Computed values

compound	space group	system	expt.	method	remark	result
GaScY6N8	R-3m	-	-	mBEEF	-	calculated widest band gap in the vicinity of the Fermi level 0.873 eV; calculated energy gap between occupied and unoccupied states 0.873 eV
AlLiSe2	Pna2_1	neutral missing Se atom (site 1 of 2), 32-atom cell	undoped AlLiSe2 (Pna21): band gap = 3.6 eV (powder, optical band gap)	HSE06	-	calculated widest band gap in the vicinity of the Fermi level 3.486 eV; calculated energy gap between occupied and unoccupied states 3.486 eV
CoSO4	Pnma	neutral missing S atom, 48-atom cell	-	revPBE0	not the ground state; doubtful	calculated widest band gap in the vicinity of the Fermi level 2.026 eV; calculated energy gap between occupied and unoccupied states 2.026 eV; net μ_spin per cell 24 μB; highest spin magnetic moment among all atomic sites 2.769 μB
TiZr3S8	-	two-dimensional structure	-	HSE06	-	calculated widest band gap in the vicinity of the Fermi level 1.588 eV; calculated energy gap between occupied and unoccupied states 1.588 eV
scheelite-type BaMoO4	I41/a	-	band gap = 4.43 eV (Urbach fit of absorption edge)	r2SCAN+rVV10	-	calculated widest band gap in the vicinity of the Fermi level 4.490 eV; calculated energy gap between occupied and unoccupied states 4.490 eV
K2PtC6N6	P-31m	-	-	HSE12	-	calculated widest band gap in the vicinity of the Fermi level 7.818 eV; calculated energy gap between occupied and unoccupied states 7.818 eV
thortveitite-type In2Si2O7	-	substitutional Li on the Si site, 1 in 6	-	HISS	doubtful	calculated widest band gap in the vicinity of the Fermi level 1.561 eV
fluorite CaF2	-	-	band gap = 12.1 eV (bulk)	LDA	-	calculated widest band gap in the vicinity of the Fermi level 7.415 eV; calculated energy gap between occupied and unoccupied states 7.415 eV
Mo2AlTlO8	P-3m1	neutral Ar interstitial, 36-atom cell	-	r2SCAN	-	calculated widest band gap in the vicinity of the Fermi level 4.342 eV; calculated energy gap between occupied and unoccupied states 4.342 eV
RuAsP	P2/m	-	RuAsP (phase not stated): optical gap = 0.8 eV (298 K, approximate, sintered powder, diffuse reflectance)	HSE06	-	calculated widest band gap in the vicinity of the Fermi level 0.688 eV; calculated energy gap between occupied and unoccupied states 0.688 eV
ZrHg3S2Cl6	P2_1/c	substitutional Cd on the Hg site (site 1 of 2), 1 in 6	-	revM06	-	calculated widest band gap in the vicinity of the Fermi level 5.635 eV; calculated energy gap between occupied and unoccupied states 5.635 eV
thortveitite-type Sc2Ge2O7	C2/m	W substituting for Sc, 1 in 8	-	PBE0	-	calculated widest band gap in the vicinity of the Fermi level 3.538 eV; calculated energy gap between occupied and unoccupied states 3.054 eV; net μ_spin per cell 3 μB; highest spin magnetic moment among all atomic sites 2.309 μB